Simulation summary

crystal; symmetry; case; experiment; functional; remark; result
Ba2SrCa; P4mm; -; -; r2SCAN+SOC; -; formation energy per atom 0.02 eV atom⁻¹
CaPdSb2O6; R3; -; -; DFT (LDA); doubtful: it includes the strain energy of another functional's geometry; formation energy per atom -1.65 eV atom⁻¹
Sc2RuNi; P4/mmm; -; -; DFT-PBEsol; -; bulk modulus 136 GPa
Ga2Ge2O7; Fd-3m; -; -; MACE-MPA-0 (machine-learned potential); -; "arithmetic mean of the Voigt and Reuss shear moduli 45.41 GPa; polycrystalline Young's modulus (Hill) 125.6 GPa; stiffness matrix element C11 391.8 GPa; stiffness matrix element C12 71.42 GPa; stiffness matrix element C44 12.24 GPa; highest Γ-point phonon frequency of the simulation cell 813.9 1/cm"
Hf4AsPTe4; C2/m; -; -; HSE06+D3(BJ); -; formation energy per atom -1.16 eV atom⁻¹
Cs2Mg2SnTe4; C2/m; -; -; MS0; -; formation energy per atom -0.91 eV atom⁻¹
bismuth oxyselenide; I4/mmm; -; volume = 18.49 Å³/atom (diffraction); SCAN+rVV10; -; mean atomic volume 18.4 A^3/atom
TlNbO4; P2/c; -; -; mBJ; -; electron effective mass m* 0.98 mₑ
Ra2YSbO6; Fm-3m; -; -; hybrid DFT (HSE06); -; calculated direct band gap 5.359 eV
MgZnO2; P3m1; -; -; DFT-PBEsol; -; "min. optical phonon freq. at Γ (imag. as negative) 130.8 1/cm; direction-averaged lattice contribution to the thermal conductivity at room temperature 41.42 W/mK; κL perpendicular to c at room temperature 46.11 W/mK; c-axis component of the lattice thermal conductivity tensor at room temperature 32.02 W/mK; orientation-averaged phonon thermal conductivity at room temperature for isotopically pure material 45.10 W/mK"
AlTaCd2B8; P6/mmm; cell parameters taken from Mg2TaAlB8; -; r2SCAN+SOC; -; D(E) averaged from about 0.4 eV below to about 0.4 eV above EF 0.151 states/eV per atom
GaInCdSe2Te2; C2; -; -; r2SCAN+D3(BJ); -; "hole effective mass (harmonic mean over directions) 0.281 mₑ; highest Γ-point phonon frequency of the simulation cell 239.8 1/cm"
InSiCN; P3m1; -; -; hybrid DFT (HSE06); -; formation energy per atom -0.10 eV atom⁻¹
BaSrAu2Sn; C2; -; -; BEEF-vdW; -; "D(E) averaged from about 0.4 eV below to about 0.4 eV above EF 0.404 states/eV per atom; energy of mixing ΔE_mix (reference states: Ba2Au2Sn and Sr2Au2Sn, both in space group Immm) 8.249 meV per atom"
sodium carbide; P-62m; -; -; DFT (r2SCAN); -; "min. optical phonon freq. at Γ (imag. as negative) 114.8 1/cm; relative permittivity εr (electronic contribution, averaged over directions) 2.698; zero-frequency electronic refractive index (directional average) 1.643; birefringence (ne − no) 0.140"
SnSi2C3; Imm2; -; -; PET-OMAD-S (machine-learned potential); -; energy of mixing ΔE_mix (reference states: SiC and SnC, both in space group F-43m) 56.55 meV per atom
Rh3Ru; Cmmm; -; -; vdW-DF2; -; "D(E) averaged from about 0.2 eV below to about 0.2 eV above EF 1.534 states/eV per atom; ⟨vF⟩ 4.111 10⁵ m/s"
Sn2InZr; P4/mmm; -; -; LAK; -; formation energy per atom 0.03 eV atom⁻¹
ZrTiSeTe3; P3m1; cell parameters taken from TiMoSeTe3; -; rVV10; without LO-TO splitting; highest optical phonon frequency at Γ 262 1/cm
Ag2Ba2SeTeF2; P4mm; (100) plane strained biaxially by +1.5%; -; PET-MAD-S 1.6 (machine-learned potential); without LO-TO splitting; highest optical phonon frequency at Γ 250 1/cm
Cd3SSe2; P3m1; -; -; hybrid DFT (HSE06); -; calculated electronic band gap 1.57 eV
TiRhCu; C2/c; +1.5% biaxial strain in the (010) plane; -; DFT-PBEsol; -; "D(E) averaged from about 0.2 eV below to about 0.2 eV above EF 0.512 states/eV per atom; strain energy 6.611 meV per atom; avg. in-plane stress (+ = tension) 5.029 GPa"
Pb2Zn2S3Te; Pm; -; -; DFT-PBEsol; -; bulk modulus 46 GPa
In4PAsSb2; I-4; -; -; DFT (r2SCAN); doubtful: the gap is so narrow that the bands may be inverted; electron effective mass m* 0.02 mₑ
RhTi3Hf2; R-3m; -; -; DFT-PBEsol; -; "min. optical phonon freq. at Γ (imag. as negative) 102.3 1/cm; basal-plane resistivity due to electron-phonon scattering at room temperature 81.70 micro-ohm cm; c-axis ρe-ph at room temperature 59.38 micro-ohm cm; electron-phonon coupling constant λ 0.608; mean free path le of conduction electrons at room temperature 2.152 nm"
V2CuGa; Pmmm; -; -; DFT-PBEsol; -; bulk resistivity at room temperature 21.9 micro-ohm cm
tin disulfide; P2_1/c; -; SnS2 (P-3m1): smallest direct gap = 2.88 eV (optical measurement); HSE06+D3(BJ); -; calculated direct band gap 2.670 eV
PtTa; P4/nmm; -; -; DFT (r2SCAN); -; bulk resistivity at room temperature 14.3 micro-ohm cm
Zr4B2SnGe; P-6m2; -; -; PET-MAD-S 1.6 (machine-learned potential); -; bulk modulus 103 GPa
Al3Zn2Sc; P6/mmm; -; -; PET-OMat-S (machine-learned potential); -; min. optical phonon freq. at Γ (imag. as negative) 31.89 1/cm
Sn2CaO5; Cmcm; -; -; DD-r2SCANH+SOC; -; calculated direct band gap 4.673 eV
HfZrSe3Te; P3m1; -; -; rVV10; -; min. optical phonon freq. at Γ (imag. as negative) 22.20 1/cm